Computed values

Compound, Space group, Case, Theory, Remark, Result, measured
sphalerite-type CdTe, -, +4.5% uniaxial strain along [110], Stillinger-Weber (force field), -, volume 34.6 Å³/atom, unstrained CdTe (F-43m): volume = 34.01 Å³/atom (diffraction)
Cd2ScBiO6, R3, -, PBEsol, without LO-TO splitting, highest zone-center phonon frequency 632 cm-1, -
Ta₂Nb₂CN, P3m1, -1% biaxial strain in the (0001) plane, r²SCAN, without LO-TO splitting, highest zone-center phonon frequency 647 cm-1, -
CsKS, P4/nmm, -, PBEsol, -, lowest optical phonon at the zone centre (negative if imaginary) 44.60 cm⁻¹; mean electronic relative permittivity 3.754; mean lattice thermal conductivity at 300 K 0.686 W/(m K); lattice thermal conductivity across the c axis at 300 K 0.742 W/(m K); lattice thermal conductivity along the c axis at 300 K 0.574 W/(m K); mean lattice thermal conductivity at 300 K with a single isotope of each element 0.687 W/(m K), -
Na₃IF₂, P-3m1, -, LDA, -, shear modulus (Hill average) 17.57 GPa; Young's modulus (Hill average) 45.14 GPa; elastic constant C11 65.80 GPa; elastic constant C12 29.71 GPa; elastic constant C13 26.96 GPa, -
Nb₄Mn, I4/m, -, PBEsol, -, density of states within about 0.2 eV of the Fermi level 0.881 states/eV per atom; shear modulus (Hill average) 46.51 GPa; Young's modulus (Hill average) 129.4 GPa; elastic constant C11 263.8 GPa; elastic constant C12 179.1 GPa; elastic constant C13 146.9 GPa, -
ZnLa2, C2/c, -, MS2, doubtful: it includes the strain energy of another functional's geometry, formation energy -0.12 eV/atom, -
La₅YAu₄Ag₂, I4mm, -, PET-OMat-S (machine-learned potential), -, lowest optical phonon at the zone centre (negative if imaginary) 23.03 cm⁻¹, -
Ti₂CuSn, P4/mmm, -, HSE12s, -, calculated band gap 0.00 eV, -
Li₂MgI₄, Cmmm, -, PBEsol, -, hole mass (harmonic mean over directions) 0.815 m_e; shear modulus (Hill average) 11.99 GPa; Young's modulus (Hill average) 29.50 GPa; Poisson's ratio (Hill average) 0.230; longitudinal speed of sound in a polycrystal 2.786 km/s, -
Fr₂Mn₂BrCl₅, Amm2, +2.4% uniaxial strain along [100], r2SCAN+rVV10, not the ground state, net magnetic moment 1.00 μB/atom, -
ZrSnSe₂Te₂, C2/m, -, PET-MAD-S 1.6 (machine-learned potential), without LO-TO splitting, highest zone-center phonon frequency 227 cm-1, -
Cs₂LiAlCl₆, Fm-3m, at 1.5 GPa, G0W0+BSE, -, binding energy of the lowest direct exciton 0.802 eV; refractive index at 589 nm with excitons 1.788, -
Ti₂As, P-62m, -, r²SCAN, doubtful, resistivity from phonons at 300 K (in the basal plane) 229.3 μΩ cm; resistivity from phonons at 300 K (along c) 371.4 μΩ cm; electron-phonon coupling constant λ 1.009; electrons' mean free path at 300 K 1.216 nm, -
Ga5Al3N7As, P3m1, -, PBEsol, -, lowest optical phonon at the zone centre (negative if imaginary) 36.05 cm⁻¹, -
TaNb₃As₄P₄, P1, -, HSE06, -, calculated band gap 0.00 eV, -
Ba₄As₂BrI, R-3m, -, PBEsol, doubtful, static dielectric constant 14.6, -
Co₂Sn₃Pb, Fmm2, at 2 GPa, PBEsol, without LO-TO splitting, highest zone-center phonon frequency 222 cm-1, -
CdZn₄S₄Se, I-4m2, -, HSE06, -, calculated band gap 2.71 eV, -
CrAu₅, P4/mmm, -, PBEsol, not the ground state, bulk modulus 159 GPa, -
TaAu, Pmmn, -, MS-PBEl, -, formation energy -0.17 eV/atom, -
CaZnP, C2/m, +2% uniaxial strain along [010], PBEsol, -, "energy relative to the unstrained cell 1.787 meV/atom; uniaxial stress, positive in tension 1.355 GPa", -
HfPt₂, Fmmm, -, HSE06, -, calculated band gap 0.00 eV, -
Ti2PdAu3, P4mm, -, PBEsol, -, lowest optical phonon at the zone centre (negative if imaginary) 63.48 cm⁻¹, -
PbGe₇, P-4m2, -, MACE-MPA-0 (machine-learned potential), -, shear modulus (Hill average) 27.25 GPa; Young's modulus (Hill average) 70.66 GPa; elastic constant C11 103.7 GPa; elastic constant C12 26.71 GPa; elastic constant C13 44.72 GPa; elastic constant C33 81.23 GPa, -
SmSb₂O₄Br, P4/mmm, -, PBEsol, -, lowest optical phonon at the zone centre (negative if imaginary) 67.88 cm⁻¹, -
W₂GaC, R3m, +2.4% biaxial strain in the (0001) plane, HSE06, -, "density of states within about 0.2 eV of the Fermi level 0.438 states/eV per atom; mean Fermi velocity 6.238 10⁵ m/s; mean in-plane stress, positive in tension 6.891 GPa", -
Re2CoAl3, P4/mmm, -, MACE-MPA-0 (machine-learned potential), -, shear modulus (Hill average) 55.79 GPa; Young's modulus (Hill average) 154.4 GPa; elastic constant C11 234.8 GPa; elastic constant C12 216.4 GPa; elastic constant C13 197.8 GPa; elastic constant C33 303.8 GPa, -
Mg3BeTe4, P-43m, -, r²SCAN, -, volume 30.8 Å³/atom, -
TiRu₂In, Fm-3m, -, PBEsol+DMFT, -, calculated band gap 0.00 eV, -
BaSrW₂O₈, I-4, -, HSE06, -, calculated smallest direct gap 6.156 eV, -
WMo₂, Fd-3m, -, SevenNet-l3i5 (machine-learned potential), -, lowest optical phonon at the zone centre (negative if imaginary) 88.16 cm⁻¹, -